Calculated properties

## Sc3BSe6 (space group P1)
r²SCAN+rVV10 results
volume: 22.6 Å3/atom

## LiFeCr4S8 (space group P-1)
r²SCAN results
volume: 17.0 Å3/atom

## RbBeSb (space group Pnma)
r²SCAN+rVV10 results
E_f: -0.35 eV/atom

## Cu2Mn4WTe8 (space group P-42m)
r²SCAN+rVV10 results
volume: 28.3 Å3/atom

## SrI2 (space group Pnnm)
r²SCAN results
net magnetization: 0.00 μB/atom

## ZnCo2HfO6 (space group Pna2_1)
r²SCAN+U results
E_f: -1.99 eV/atom

## CaNi3Se4 (space group Cmcm)
r²SCAN results
volume: 18.5 Å3/atom

## LiSr4CuNi2N4 (space group Cmmm), spin polarisation off
r²SCAN results
E_f: -0.56 eV/atom

## Mo6AgC (space group R-3)
r²SCAN results
E_f: 0.28 eV/atom

## (213) TeO2 surface (space group I-42d)
r²SCAN+rVV10 results
surface energy: 0.49 J m⁻²

## Cu2ZrGeO6 (space group Ibca)
r²SCAN results
volume: 10.9 Å3/atom

## triclinic RhBi2
r²SCAN+rVV10 results
volume: 25.4 Å3/atom
lab value: RhBi2 (P21/c): volume = 24.14 Å³/atom (diffraction)